Formula	Symmetry	System	Method	Remark	Result	measured
Ag<sub>4</sub>Cu	No. 69	-	r²SCAN	-	volume 16.1 Å³/atom	-
NiAuIn<sub>2</sub>	No. 123	at 10 GPa	HSE	doubtful: it relaxed to a cell whose proportions differ from the given one's by over 8%	theoretical band gap 0.00 eV	-
Sr<sub>4</sub>Te<sub>3</sub>	No. 166	at 1.5 GPa	PET-OMat-S+D3(BJ) (machine-learned potential)	-	volume 37.7 Å³/atom	-
BaCu<sub>2</sub>SiS<sub>3</sub>Se	No. 1	-	GGA-PBEsol	-	frequency of the lowest Γ-point optical mode (negative values denote imaginary frequencies) 43.26 1/cm; average ε<sub>∞</sub> 6.843; static refractive index n(0) averaged over directions 2.616	-
CdI2-type nickel dioxide	-	shear strain of +3.6% between the [1-100] and [0001] directions	HSE06+D3	without LO-TO splitting	maximum zone-center phonon frequency (no LO-TO splitting) 711 1/cm	-
CoMn	No. 221	-	RPA@PBEsol	doubtful: it includes the strain energy of another functional's geometry	formation energy -0.05 eV atom⁻¹	-
La<sub>2</sub>TiNbGe<sub>2</sub>	No. 115	-	MACE-MPA-0 (machine-learned potential)	-	volume 23.2 Å³/atom	-
C54 TiSi2	Fddd	-1.2% uniaxial strain along [001]	r²SCAN	-	volume 13.8 Å³/atom	unstrained TiSi2 (Fddd): volume = 14.14 Å³/atom (diffraction)
beryllium telluride	No. 164	-	HSE06+D3	-	frequency of the lowest Γ-point optical mode (negative values denote imaginary frequencies) 41.60 1/cm	-
NbWTiO<sub>9</sub>	No. 156	-	PET-OMat-S (machine-learned potential)	-	elastic stiffness coefficient c<sub>44</sub> 114.4 GPa; ν (Hill average) 0.311; speed of sound (longitudinal, polycrystalline) 7.363 km s⁻¹; S-wave velocity of the polycrystalline material 3.855 km s⁻¹; Debye temperature from elastic constants 520.7 K	-
Sr<sub>2</sub>GeSiN<sub>4</sub>	No. 82	keeping the Ca<sub>2</sub>GeSiN<sub>4</sub> lattice	HSE	-	theoretical band gap 5.06 eV	-
B4N2PAs	Pmm2	-	r²SCAN+rVV10	doubtful: it includes the strain energy of another functional's geometry	formation energy -0.20 eV atom⁻¹	-
Sr<sub>2</sub>MgZn	No. 160	-	r²SCAN	-	volume 38.7 Å³/atom	-
K4InI4Br	Cm	-	r²SCAN	-	m<sub>h</sub>* (harmonic average over directions) 0.675 mₑ; highest Gamma-point phonon wavenumber of the calculated cell 118.5 1/cm; ΔH<sub>mix</sub> relative to K<sub>4</sub>InBr<sub>5</sub> (I4/m) and K<sub>4</sub>InI<sub>5</sub> (I4/m) 5.246 meV atom⁻¹	-
perovskite Ti<sub>3</sub>AlC	-	-	r²SCAN	-	volumetric mass density 4.180 g/cm3; average nearest-neighbor distance ⟨d<sub>NN</sub>⟩ 2.258 Å; lattice parameter a 4.171 Å; mean Ti–neighbor distance (2 nearest neighbors) 2.085 Å	a = 4.156 Å (powder)
Ru<sub>2</sub>GeO	No. 160	-	WC	-	volume 13.1 Å³/atom	-
Zn<sub>2</sub>HfO<sub>4</sub>	No. 12	+0.5% (010) biaxial strain	HSE	without LO-TO splitting	maximum zone-center phonon frequency (no LO-TO splitting) 733 1/cm	-
Ca3In2Sn	Cmmm	-	GGA-PBEsol	-	volume 27.3 Å³/atom	-
Al3In2NAs4	Imm2	-	r²SCAN+rVV10	-	ΔH<sub>mix</sub> relative to In<sub>5</sub>NAs<sub>4</sub> (Imm2) and Al<sub>5</sub>NAs<sub>4</sub> (Imm2) 57.01 meV atom⁻¹	-
Zn2Hg2SeTe3	P3m1	-2.4% biaxial strain in the (10-10) plane, other dimensions held	Stillinger-Weber (force field)	-	elastic strain energy 12.10 meV atom⁻¹; average in-plane stress (tensile positive) -2.881 GPa	-
dimanganese nitride	No. 194	+3.6% (0001) biaxial strain	MACE-MPA-0 (machine-learned potential)	-	elastic strain energy 24.64 meV atom⁻¹; average in-plane stress (tensile positive) 11.47 GPa	-
Ca<sub>2</sub>ZrFeO<sub>6</sub>	No. 225	-	LDA+U	-	net spin moment 0.40 μB per atom	-
CaZn<sub>2</sub>SeO<sub>6</sub>	No. 146	-	GGA-PBEsol	-	m<sub>e</sub>* 0.33 mₑ	-
W2SiGe3	Amm2	-	GGA-PBEsol	-	volume 14.5 Å³/atom	-
Sc<sub>3</sub>Cu<sub>2</sub>Sn<sub>3</sub>	No. 189	-	AM05	-	DOS within ~0.2 eV of E<sub>F</sub> 0.655 states/eV per atom	-
manganese(II) hexafluorotitanate	No. 2	-	PBEsol+DMFT	-	largest screened d-shell local moment in the paramagnetic phase 4.893 μB; maximum short-time (τ = 0) d-shell moment 4.904 μB	-
Ru<sub>2</sub>Rh	No. 187	-	HSEsol	without LO-TO splitting	maximum zone-center phonon frequency (no LO-TO splitting) 277 1/cm	-
Ta2H	I41/amd	-	GGA-PBEsol	-	DOS within ~0.4 eV of E<sub>F</sub> 0.517 states/eV per atom	-
Li<sub>2</sub>ScRhO<sub>4</sub>	No. 10	-	GGA-PBEsol	-	lattice parameter a 4.995 Å; unit cell dimension b 3.072 Å; lattice parameter c 5.209 Å; volumetric mass density 4.952 g/cm3; average nearest-neighbor distance ⟨d<sub>NN</sub>⟩ 2.063 Å; conventional-cell β 108.8 degrees	-
AgGaSn<sub>2</sub>	No. 123	-	HSEsol	without LO-TO splitting	maximum zone-center phonon frequency (no LO-TO splitting) 123 1/cm	-
LaMoN<sub>3</sub>	No. 40	-	BLYP	doubtful: it includes the strain energy of another functional's geometry	formation energy -1.15 eV atom⁻¹	-
HfZrTiSe4S2	Cm	-	rVV10	-	highest Gamma-point phonon wavenumber of the calculated cell 306.3 1/cm	-